DFT results

- B2NP (R3m), +3% biaxial strain in the (10-10) plane: GFN1-xTB (tight binding) volume per atom 9.4 Å³/atom
- B₂GaP₃ (P3m1), +1.6% isotropic strain within the (0001) plane: HSE06 volume per atom 14.6 Å³/atom
- SrIr3B2 (P6/mmm): SG4 volume per atom 13.5 Å³/atom
- GeSi₄Sn₃ (Cmm2), +3% isotropic strain within the (001) plane: GFN1-xTB (tight binding) (remark: without LO-TO splitting) ω_max(Γ) 437 cm⁻¹
- MoV₄ (R3̄m), pressure: 12 GPa: PBEsol volume per atom 12.7 Å³/atom
- LuCu4In (F-43m): HSE06 lowest optical-branch frequency at the BZ center (negative for an imaginary mode) 107.9 cm⁻¹
- VPdNi2Ge2 (P4mm), at 5 GPa: PBEsol volume per atom 12.8 Å³/atom
- Co2LiSn (Fm-3m), on the lattice of Co2FeSn: PBEsol lowest optical-branch frequency at the BZ center (negative for an imaginary mode) 189.3 cm⁻¹
- CsLaIn2I6 (R3), -0.8% biaxial strain in the (0001) plane: HSE06 calculated Eg (direct) 3.017 eV
- Br₄Li₂Mg (Cmmm): r²SCAN heat of formation -1.83 eV/atom
- Fr4CuBr3 (Cmmm): PBEsol lowest optical-branch frequency at the BZ center (negative for an imaginary mode) 18.11 cm⁻¹, mean electronic dielectric constant ε∞ 3.263, isotropically averaged refractive index n(λ → ∞) 1.806
- WC-type MoN (P-6m2), +3.6% shear strain between [11-20] and [0001]: HSE06 lowest optical-branch frequency at the BZ center (negative for an imaginary mode) 466.8 cm⁻¹
- Bi₄HfPt₄Ti₂ (I4̄2m): BEEF-vdW me* 0.28 m_e
- Ga₃Mg₃PdPt₂ (P6̄2m): PBEsol volume per atom 16.6 Å³/atom
- L10 AuCu, uniaxial strain ∥ [001]: -2.4%: r²SCAN volume per atom 14.5 Å³/atom [measured: unstrained AuCu (P4/mmm): volume 14.39 Å³/atom (diffraction)]
- Bi₃PdZr₂ (P4̄m2): PET-MAD-S 1.6 (machine-learned potential) K0 83 GPa